{"compound": "cubic Al8PdPt3", "space_group": "Pm-3m", "method": "EAM (force field)", "largest normal-mode wavenumber at the simulation cell's Brillouin-zone center [cm^-1]": 296.9, "enthalpy of mixing ΔH_mix from the Fm-3m end members PdAl2 and PtAl2 [meV per atom]": 15.43}
{"compound": "monoclinic C3CdLi2Ti6", "space_group": "Cm", "method": "r2SCAN", "remark": "doubtful", "VRH shear modulus G [GPa]": 35.02, "Young's modulus (Voigt–Reuss–Hill average) [GPa]": 92.57, "largest normal-mode wavenumber at the simulation cell's Brillouin-zone center [cm^-1]": 673.4, "enthalpy of mixing ΔH_mix from the R3m end members LiTi2C and CdTi2C [meV per atom]": -34.83, "Poisson's ratio (Hill)": 0.322, "polycrystalline P-wave velocity [km/s]": 5.661}
{"compound": "tetragonal ordered BeS0.5Se0.5", "space_group": "P-4m2", "method": "vdW-DF3-opt2", "average volume per atom [Å³/atom]": 16}
{"compound": "rhombohedral Ba3Lu4O9", "space_group": "R3", "system": "+1.5% uniaxial strain along [1-100]", "method": "PET-OMat-S (machine-learned potential)", "E(ε) − E(0) [meV per atom]": 1.935, "axial stress under uniaxial loading (tensile positive) [GPa]": 2.503}
{"compound": "Sr3ZnN2O", "space_group": "P4/mmm", "method": "PBEsol", "θD from the mean sound velocity [K]": 377.3}
{"compound": "orthorhombic GeSc3Se2", "space_group": "Immm", "method": "rSCAN", "ΔEf [eV atom⁻¹]": -1.6}
{"compound": "D03 triiron aluminide", "system": "-1% biaxial strain in the (001) plane", "method": "PBEsol+DMFT", "largest paramagnetic-state d-shell local moment at long times [Bohr magnetons]": 2.301, "maximum equal-time d-shell moment [Bohr magnetons]": 2.601}
{"compound": "SnO", "space_group": "Pca21", "system": "at 2 GPa", "method": "HSE06", "theoretical energy band gap [eV]": 2.1, "lab value": "SnO (P4/nmm) at ambient pressure: band gap 0.7 eV"}
{"compound": "tetragonal In3LiP2Se2", "space_group": "P-4m2", "method": "PBEsol", "average volume per atom [Å³/atom]": 26}
{"compound": "orthorhombic ordered AlP0.25As0.75", "space_group": "Amm2", "method": "WC", "ΔEf [eV atom⁻¹]": -0.5}
{"compound": "rhombohedral Br2HK", "space_group": "R-3m", "system": "on the lattice of KHCl2", "method": "optPBE-vdW", "lowest zone-center optical phonon frequency (negative if imaginary) [cm^-1]": 75.59}
{"compound": "cubic Hf3O8Sn", "space_group": "P-43m", "method": "HSE06+BSE", "index of refraction at 589 nm (excitons included)": 2.274}
{"compound": "cubic scandium tribromide", "space_group": "Pm-3m", "method": "r²SCAN+D3(BJ)", "average volume per atom [Å³/atom]": 36}
{"compound": "orthorhombic Al2GaN3", "space_group": "Imm2", "method": "LDA", "average volume per atom [Å³/atom]": 11}
{"compound": "monoclinic bismuth tetroxide", "space_group": "C2/c", "method": "HSE06", "lowest zone-center optical phonon frequency (negative if imaginary) [cm^-1]": 57.96}
{"compound": "Sn2WMoTe8", "space_group": "P3m1", "method": "r²SCAN+rVV10", "ΔEf [eV atom⁻¹]": 0.0}
{"compound": "TeP2O6F2", "space_group": "P-3", "method": "r²SCAN+D4", "CBM effective mass [m₀]": 1.17}
{"compound": "hexagonal tungsten dinitride", "space_group": "P-6m2", "method": "HSE06", "theoretical energy band gap [eV]": 1.7}
{"compound": "tetragonal barium yttrium tantalate", "space_group": "I4/m", "method": "r²SCAN-L", "theoretical min. direct gap [eV]": 3.798, "lab value": "Ba2YTaO6 (Fm-3m): band gap 4.6 eV (powder, diffuse reflectance)"}
{"compound": "monoclinic In4Pb", "space_group": "C2/m", "method": "LDA", "mean density of states in a window of roughly ±0.4 eV centred on EF [states/eV per atom]": 0.437}
{"compound": "tetragonal BGa3N2P2", "space_group": "P-4m2", "method": "PET-OMAD-S (machine-learned potential)", "average volume per atom [Å³/atom]": 13}
{"compound": "zinc-blende indium(III) phosphide", "space_group": "F-43m", "system": "-2% biaxial strain in the (110) plane", "method": "HSE06", "remark": "without LO-TO splitting", "maximum zone-center phonon frequency (no LO-TO splitting) [cm^-1]": 313, "lab value": "unstrained InP (zinc blende (B3), F-43m): highest zone-centre phonon 306.9 cm⁻¹ (confocal micro-Raman)"}
{"compound": "monoclinic CGe3Si2SnTa", "space_group": "Cm", "method": "r2SCAN", "ρ [g/cm3]": 5.829, "mean nearest-neighbour distance [Å]": 2.197, "length of lattice vector a [Å]": 12.77, "b-axis length [Å]": 3.836, "c-axis length [Å]": 6.939, "lattice angle β of the conventional cell [deg]": 100.9}
{"compound": "orthorhombic magnesium orthogermanate", "space_group": "Fddd", "method": "HSE06", "CBM effective mass [m₀]": 0.35}